According to r²SCAN+rVV10, Be2Al3As3I4 (space group C2221, #20) has an average volume per atom of 27.2 Å³ per atom.
According to r²SCAN, Rb2ZnHfO4 (space group I-4) has an average volume per atom of 18.3 Å³ per atom.
At the r²SCAN level, NaSr8N4I5 (space group P-3m1, #164) shows an average volume per atom of 27.5 Å³ per atom.
According to PBEsol, NdIr3B2 (space group P6/mmm, #191) has an average volume per atom of 13.5 Å³ per atom.
Experiment gives TlCl (Pm-3m) a volume of 29.68 Å³/atom (diffraction). According to r²SCAN+rVV10, TlCl (space group Cmcm, #63) has an average volume per atom of 29.4 Å³ per atom.
At the PBE level, CsLiIr4Si4 (space group P4mm, #99) shows an average volume per atom of 20.3 Å³ per atom.
At the r²SCAN+rVV10 level, Rb2BiCl4F (space group Cmcm, #63) shows an average volume per atom of 31.1 Å³ per atom.
According to r²SCAN, MnFeP2 (space group Pmn21, #31) has an average volume per atom of 12.1 Å³ per atom.